Calculated properties

[mBJ] YAlO3 in Imma, no. 74, cell parameters taken from LaAlO3: computed energy band gap = 5.43 eV
[PBE] Fe in Fm-3m, no. 225: compression modulus = 215 GPa; vs lab value: Fe (α, bcc, Im-3m): bulk modulus 173 GPa (single crystal, 298 K, derived from measured single-crystal elastic constants)
[PBEsol] CaPd5 in P6/mmm, no. 191, ε_biax = -1.6% in the (0001) plane: out-of-plane strain normal to (0001) = 1.167 %
[LAK] M'-LuTaO4 in P2/c, +1% uniaxial strain along [010]: CBM effective mass = 2.15 m_0
[r²SCAN+rVV10] face-centered cubic Ru: average volume per atom = 13.5 A^3/atom; vs lab value: Ru (P63/mmc): volume 13.57 Å³/atom (diffraction)
[PBE+D3(BJ)] PbGeP2 in P3m1, no. 156 (remark: without LO-TO splitting): highest phonon wavenumber at q = 0 (without LO–TO splitting) = 408 1/cm
[GFN1-xTB (tight binding)] ordered AlP0.75As0.25 in P-4m2, no. 115 (remark: without LO-TO splitting): highest phonon wavenumber at q = 0 (without LO–TO splitting) = 421 1/cm
[MACE-MPA-0 (machine-learned potential)] ordered Co2Ti0.5Zr0.5Si2 in C2/m, no. 12 (remark: without LO-TO splitting): highest phonon wavenumber at q = 0 (without LO–TO splitting) = 473 1/cm
[PBE+D3(BJ)] cubic BaCl2 in Fm-3m: E_form = -2.75 eV atom⁻¹; vs lab value: BaCl2 (Pnma): formation enthalpy -860.1 kJ/mol (298.15 K)
[revTPSS] AgHg in P213 (remark: doubtful: it includes the strain energy of another functional's geometry): E_form = 0.07 eV atom⁻¹
[revPBE] Ta3CN2 in Imm2, no. 44: average volume per atom = 11.9 A^3/atom
[r2SCAN] Ti4CoNiCu2 in P4mm, no. 99: electronic density of states near the Fermi level (within about 0.2 eV) = 0.726 states/eV per atom, near-EF spin polarization = -13.48 %, largest local magnetic moment (spin contribution) = 1.514 μ_B
[PBEsol] RuCo3Si8 in R-3m, at 8 GPa: electronic density of states near the Fermi level (within about 0.4 eV) = 0.331 states/eV per atom
[PBEsol] ordered Ba0.5Sr0.5TiO3 in P4mm, no. 99, ε_biax = -1.5% in the (001) plane: lowest optical-branch frequency at the BZ center (negative for an imaginary mode) = 103.8 1/cm, direction-averaged optical dielectric constant = 6.083, n∞ (orientational average) = 2.466, extraordinary minus ordinary refractive index = -0.146; vs lab value: Ba0.5Sr0.5TiO3 (alloy, Pm-3m): electronic permittivity 5.48 (298 K, square of refractive index, film deposited at 50% OMR, refractive index squared), refractive index 2.37 (film, at 600 nm, 298 K)
[r²SCAN+rVV10] ZrSSe in P3m1, no. 156: average volume per atom = 24.3 A^3/atom
[PET-OMat-S (machine-learned potential)] Ti6BSn2 in P-62m, no. 189: polycrystalline shear modulus in the Voigt-Reuss-Hill approximation = 67.09 GPa, isotropic Young's modulus in the Voigt–Reuss–Hill (VRH) scheme = 168.6 GPa, C11 = 201.7 GPa, C12 = 71.96 GPa, C13 = 81.14 GPa, C33 = 168.2 GPa